## triclinic SrMg3PbN4 in No. 1, Cm atomic arrangement with 46% mixed pairs
GGA-PBEsol results
remark: doubtful: it relaxed to a cell whose proportions differ from the given one's by over 8%
average volume per atom: 14.6 Å³ per atom

## monoclinic RuAg2O2F4 in No. 12
LDA+U results
average volume per atom: 12.8 Å³ per atom

## monoclinic C13H11Br2N2Sb in No. 8
HSE results
average volume per atom: 14.9 Å³ per atom
measured: volume 12.23 Å³/atom (120 K, diffraction)

## Zr4NiGa in P4/mcc, at 3 GPa
r²SCAN results
average volume per atom: 18.9 Å³ per atom

## orthorhombic Pb2SnSeTe2 in No. 71
GGA-PBEsol results
average volume per atom: 31.1 Å³ per atom

## SrPbZnSb2 in Cmc21
GGA-PBEsol results
average volume per atom: 29.3 Å³ per atom

## rhombohedral Fe2Sb3 in No. 167, biaxial ε∥ = +0.75%, (0001) plane
r2SCAN+rVV10 results
remark: doubtful
average volume per atom: 20.8 Å³ per atom

## cubic SrPtPb in No. 198, biaxial ε∥ = -1.5%, (001) plane
PET-OMAD-S (machine-learned potential) results
average volume per atom: 28.9 Å³ per atom

## rhombohedral Ta2W3Al2 in No. 166
GGA-PBEsol results
average volume per atom: 16.0 Å³ per atom

## monoclinic Ag4AlGaB2S8 in No. 5
r²SCAN results
average volume per atom: 18.7 Å³ per atom

## hexagonal Zr3PdNiCuAl3 in No. 174
HSE results
average volume per atom: 16.7 Å³ per atom

## tetragonal AgIn2AsSe2 in No. 119
r²SCAN results
average volume per atom: 28.2 Å³ per atom